Calculated properties

formula & symmetry & observed & method & calculated energy band gap [eV] \\
\hline
V5TiO8 & Cm, no. 8 & - & r²SCAN+U & 0.26 \\
CaBeO2 & P3121 & - & an optimally tuned hybrid & 8.25 \\
OsAs2P2 & P21/c & - & HSE06 & 0.81 \\
IrV(BO3)2 & R-3 & - & r²SCAN+U & 1.16 \\
Bi5AgTe2 & R3m, no. 160 & - & r²SCAN+rVV10 & 0.00 \\
Hg2GeSe4 & I-4, no. 82 & band gap = 1.17 eV (powder, UV-vis diffuse reflectance) & an optimally tuned hybrid with spin-orbit coupling & 1.20 \\
AlGe2Si2As & Pmn21, no. 31 & - & HSE06 & 1.18 \\
NaBiSe2 & Fd-3m & - & r²SCAN+rVV10 & 1.77 \\
ReMn2B & Cmcm & - & r2SCAN & 0.00 \\
NaBiSnB12C7N12H16 & P1, no. 1 & - & HSE06 & 0.70 \\
Ga2NaAs2 & R-3m, no. 166 & - & r2SCAN & 0.00 \\
Zn4Si10O23F2 & P21212 & - & r2SCAN & 4.47 \\
AuZnCuI4 & I-4, no. 82 & - & r²SCAN+rVV10 & 1.68 \\
CsKSb2S4 & C2 & - & HSE06 & 2.47 \\
Al2Zn3As4 & I-42m, no. 121 & - & HSE06 & 0.18 \\
WMgCaBaN4 & P21/c, no. 14 & - & r2SCAN & 2.73 \\
Al3Cu & Cmcm, no. 63 & - & r2SCAN & 0.00 \\
In4S3 & C2/m & - & HSE06 & 1.10 \\
Tc4Mo3Ta & Im-3m, no. 229 & - & PBEsol & 0.00 \\
ordered Hf0.25Zr0.75O2 & P1, no. 1 & - & DD-r²SCANH with spin-orbit coupling & 6.22 \\
Ta4TlLi4Cs7O16 & P1, no. 1 & - & r²SCANh & 4.84 \\
ordered InAs0.6P0.4 & R3m, no. 160 & InAs0.6P0.4 (alloy, F-43m): band gap = 0.79 eV (film, 77 K, photoluminescence) & r²SCAN+rVV10 & 0.42 \\
Hg2SiSe4 & I-4, no. 82 & - & HSE06 & 1.66 \\
Mg3CuRbTe4 & C2/m, no. 12 & - & HSEsol & 2.72 \\
InS & P63/mmc & InS (orthorhombic, Pnnm): band gap = 2.07 eV (4.2 K) & HSE06+D3 & 1.70 \\
SnPbO3 & P63mc, no. 186 & SnPbO3 (Fd-3m): band gap = 2.8 eV (powder, UV-vis diffuse reflectance) & r2SCAN & 3.15 \\
ordered W0.5Mo0.5S2 & P-3m1, no. 164 & W0.5Mo0.5S2 (alloy, P63/mmc): band gap = 1.4 eV (photoluminescence at ambient conditions) & HSE06 & 1.34 \\
BiLaO3 & R3c, no. 161 & - & HSE06 & 4.48 \\
Ga4As3P & P-43m & Ga4As3P (alloy, F-43m): band gap = 1.72 eV (film, photoluminescence) & HSE06 & 1.61 \\
Nb3V3Si2 & R32 & - & r2SCAN & 0.00 \\
AlBe3AgO5 & P-3m1, no. 164 & - & HSE06 & 3.18 \\
Ba2AgAs & Fm-3m & - & HSE06 & 0.49 \\